{"formula": "TiCr2Si6", "sg": "C222", "xc": "DFT-PBE", "mean atomic volume [A^3/atom]": 12.7}
{"formula": "cubic AuPt7", "sg": "Fm-3m, #225", "xc": "r2SCAN+SOC", "E_form [eV atom⁻¹]": 0.03}
{"formula": "OsTcO6", "sg": "P4/mmm", "case": "+1% uniaxial strain along [001]", "xc": "DFT-PBEsol", "average DOS within approximately ±0.2 eV of the Fermi level [states/eV per atom]": 0.300, "strain energy [meV per atom]": 2.211, "axial stress under uniaxial loading (tensile positive) [GPa]": 5.600}
{"formula": "orthorhombic GaLiSe2", "sg": "Ima2, #46", "xc": "SevenNet-l3i5 (machine-learned potential)", "mean atomic volume [A^3/atom]": 24.0, "experimental value": "GaLiSe2 (Pna21): volume 22.98 Å³/atom (diffraction)"}